Li2EuGeS4 (I-42m) by LAK => length of lattice vector a 6.550 angstrom, lattice constant c 7.909 angstrom; vs measured: a = 6.545, c = 7.696 Å
1T-PtS$_{2}$ by DFT-PBEsol => length of lattice vector a 3.572 angstrom, lattice constant c 4.768 angstrom; vs measured: a = 3.544, c = 5.029 Å (CdI2 type)
hcp Ho (P6$_{3}$/mmc, hexagonal) by PBE+D3 => length of lattice vector a 3.548 angstrom, lattice constant c 5.516 angstrom; vs measured: a = 3.564, c = 5.631 Å (hcp, 293 K)
Tl$_{2}$Hg$_{3}$Se$_{4}$ (C2/c, monoclinic) by SCAN => length of lattice vector a 12.249 angstrom, b lattice parameter 6.895 angstrom, lattice constant c 13.756 angstrom, β angle 115.99 °
zircon-type LuPO4 (I41/amd) by r²SCAN0 => length of lattice vector a 6.775 angstrom, lattice constant c 5.932 angstrom; vs measured: a = 6.783, c = 5.947 Å (diffraction)
chalcopyrite CdSiAs2 (I-42d) by DFT-r2SCAN => length of lattice vector a 5.923 angstrom, lattice constant c 10.905 angstrom; vs measured: a = 5.884, c = 10.882 Å (chalcopyrite, 298 K)
wurtzite CdS (P63mc) by PBE+D3 => length of lattice vector a 4.144 angstrom, lattice constant c 6.744 angstrom; vs measured: a = 5.83 Å
Sc$_{5}$Si$_{3}$ (P6$_{3}$/mcm, hexagonal) by DFT-r2SCAN => length of lattice vector a 7.889 angstrom, lattice constant c 5.833 angstrom; vs measured: a = 7.861, c = 5.812 Å (cell quoted from ICSD entry 23932)
wurtzite CdSe (P63mc) by r²SCAN+D3 => length of lattice vector a 4.317 angstrom, lattice constant c 7.041 angstrom; vs measured: a = 6.05 Å
hexagonal La2O3 (P-3m1) by vdW-DF-cx => length of lattice vector a 3.916 angstrom, lattice constant c 6.034 angstrom; vs measured: a = 3.93, c = 6.12 Å (hexagonal La2O3 type, X-ray diffraction)
C15 ZrMo$_{2}$ by revPBE => length of lattice vector a 7.641 angstrom; vs measured: a = 7.58 Å
full-Heusler Co$_{2}$FeSi by MS2 => length of lattice vector a 5.592 angstrom; vs measured: a = 5.64 Å (bulk)
pseudowollastonite-type SrSiO$_{3}$ by revPBE+D3 => length of lattice vector a 12.343 angstrom, b lattice parameter 7.152 angstrom, lattice constant c 10.962 angstrom, β angle 111.44 °; vs measured: a = 12.305, b = 7.129, c = 10.861 Å (single crystal, single-crystal diffraction, on the paper's own axes)
tetragonal BiOCl (P4/nmm, tetragonal) by DFT-PBEsol => length of lattice vector a 3.879 angstrom, lattice constant c 7.371 angstrom; vs measured: a = 3.89, c = 7.37 Å (bismoclite)
BaHo$_{2}$CuO$_{5}$ (Pnma, orthorhombic) by r²SCANh => length of lattice vector a 12.073 angstrom, b lattice parameter 5.623 angstrom, lattice constant c 7.094 angstrom; vs measured: a = 12.182, b = 5.663, c = 7.134 Å (diffraction, on the paper's own axes)
Cu6Sn5 (C2/c) by DFT-PBEsol => length of lattice vector a 10.916 angstrom, b lattice parameter 7.238 angstrom, lattice constant c 9.781 angstrom, β angle 98.63 °; vs measured: a = 11.022, b = 7.282, c = 9.827 Å (on the paper's own axes)